First-principles data

Crystal  Space group  System  Functional  Average volume per atom [Å3/atom]  measured
Co$_2$CuAl$_3$  P4/mmm, No. 123  -  PET-OMat-S (machine-learned potential)  12.2  -
InGa$_6$As$_7$  R3m, No. 160  -1.6% (0001) biaxial strain  PET-MAD-S 1.6 (machine-learned potential)  23.1  -
Co2Pd3Fe  Pmm2  -  MACE-MPA-0 (machine-learned potential)  13.6  -
SrTl$_2$P$_2$  P6$_3$/mmc, No. 194  -  PBEsol  27.1  -
cubic K$_2$TeBr$_6$  Fm$\bar{3}$m, No. 225  [001] axis strained uniaxially by -3%  MACE-MPA-0+D3(BJ) (machine-learned potential)  34.0  unstrained K2TeBr6 (Fm-3m): volume = 34.47 Å³/atom (diffraction)
phi-AgIn2  I4/mcm  -1.5% uniaxial strain along [001]  PBEsol  21.5  unstrained AgIn2 (I4/mcm): volume = 22.17 Å³/atom (diffraction)
La$_3$LuPt$_4$Sn$_2$  Amm2, No. 38  -  r²SCAN  23.9  -
LaY2B6  R-3m  +2% biaxial strain in the (0001) plane  mBEEF  13.0  -